Q: What does r2SCAN give for SrZn2Sb2 (space group P-3m1) (+1.5% uniaxial strain along [11-20])?
A: The lattice constant a is 4.516 Å, the lattice constant c is 7.710 Å, the density is 5.581 g/cm³, the mean distance to the nearest neighbour is 2.836 Å, the shortest distance from Zn to its first shell of neighbours is 2.707 Å and the longest distance from Zn to its first shell of neighbours is 2.789 Å.
As measured, unstrained SrZn2Sb2 (P-3m1) has a = 4.5, c = 7.716 Å (diffraction).

Task: estimate the PBEsol result for SrFe2HfO6 (space group R32).
Answer: lattice constant a 5.365 Å, lattice constant c 12.74 Å, density 7.434 g/cm³ and mean distance to the nearest neighbour 1.984 Å

Task: estimate the PBE result for tetragonal VN (space group P4/nmm, No. 129) (under an applied pressure of 8 GPa).
Answer: lattice constant a 2.858 Å, lattice constant c 4.178 Å, density 6.319 g/cm³, mean distance to the nearest neighbour 2.030 Å, shortest distance from N to its first shell of neighbours 2.030 Å and longest distance from N to its first shell of neighbours 2.138 Å
When VN (B1 rock-salt, Fm-3m) at ambient pressure is measured, the density is 6.102 g/cm³ (calculated from X-ray lattice constant).

Q: What does PBE give for tetragonal YBi2O4Cl (space group P4/mmm, No. 123)?
A: The lattice constant a is 3.895 Å, the lattice constant c is 9.085 Å, the density is 7.304 g/cm³, the mean distance to the nearest neighbour is 2.414 Å, the shortest distance from Bi to its first shell of neighbours is 2.250 Å and the longest distance from Bi to its first shell of neighbours is 2.250 Å.
In the lab, YBi2O4Cl (P4/mmm) shows a = 3.85, c = 8.884 Å (synchrotron powder XRD).

Q: What does PBE give for monoclinic MoGeSi (space group P2_1/m, No. 11) (under uniaxial strain of +3% in the [100] direction)?
A: The lattice constant a is 6.427 Å, the lattice constant b is 3.381 Å, the lattice constant c is 8.506 Å, the density is 7.069 g/cm³, the mean distance to the nearest neighbour is 2.568 Å and the shortest distance from Ge to its first shell of neighbours is 2.536 Å.

Q: What does PBEsol give for tetragonal Fe2Pt3Co3 (space group P4mm, No. 99) ((001) plane strained biaxially by +1.6%)?
A: The lattice constant a is 3.796 Å, the lattice constant c is 7.038 Å, the density is 14.31 g/cm³, the mean distance to the nearest neighbour is 2.511 Å, the shortest distance from Pt to its first shell of neighbours is 2.546 Å and the longest distance from Pt to its first shell of neighbours is 2.783 Å.

Q: What does PBEsol give for tetragonal NbZrGe2O8 (space group P-4m2, No. 115) (under an applied pressure of 6 GPa)?
A: The lattice constant a is 3.431 Å, the lattice constant c is 10.35 Å, the density is 6.234 g/cm³, the mean distance to the nearest neighbour is 1.938 Å, the shortest distance from O to its first shell of neighbours is 1.894 Å and the longest distance from O to its first shell of neighbours is 1.991 Å.

Q: What does PBE+D3(BJ) give for monoclinic MoSeTe (space group P2_1/m, No. 11) ((001) plane strained biaxially by -0.8%)?
A: The lattice constant a is 6.239 Å, the lattice constant b is 3.258 Å, the lattice constant c is 13.30 Å, the density is 7.530 g/cm³, the mean distance to the nearest neighbour is 2.601 Å and the shortest distance from Mo to its first shell of neighbours is 2.495 Å.

Task: estimate the PBE result for R8 Si (space group R-3) (-2% biaxial strain in the (0001) plane).
Answer: lattice constant a 9.252 Å, lattice constant c 5.733 Å, density 2.634 g/cm³, mean distance to the nearest neighbour 2.345 Å, shortest distance from Si to its first shell of neighbours 2.345 Å and longest distance from Si to its first shell of neighbours 2.413 Å
As measured, unstrained Si (diamond cubic, Fd-3m) has a density of 2.34 g/cm³ (293 K).

Q: What does PBE give for cubic Sc3InN4 (space group P-43m, No. 215)?
A: The lattice constant a is 4.930 Å, the density is 4.236 g/cm³, the mean distance to the nearest neighbour is 2.125 Å, the shortest distance from N to its first shell of neighbours is 2.114 Å and the longest distance from N to its first shell of neighbours is 2.199 Å.

Q: What does LDA give for orthorhombic NaLaTi2O6 (space group Pmm2, No. 25) (under an applied pressure of 7.5 GPa)?
A: The lattice constant a is 3.774 Å, the lattice constant b is 7.657 Å, the lattice constant c is 3.774 Å, the density is 5.385 g/cm³, the mean distance to the nearest neighbour is 2.037 Å and the shortest distance from O to its first shell of neighbours is 1.841 Å.

Q: What does PBE give for hexagonal LaRu3Si2 (space group P6/mmm, No. 191) (under uniaxial strain of +3% in the [0001] direction)?
A: The lattice constant a is 5.627 Å, the lattice constant c is 3.718 Å, the density is 8.117 g/cm³, the mean distance to the nearest neighbour is 2.599 Å, the shortest distance from Si to its first shell of neighbours is 2.469 Å and the longest distance from Si to its first shell of neighbours is 2.469 Å.
In experiments on unstrained LaRu3Si2 (P6/mmm), a = 5.676, c = 3.558 Å (powder XRD at room temperature).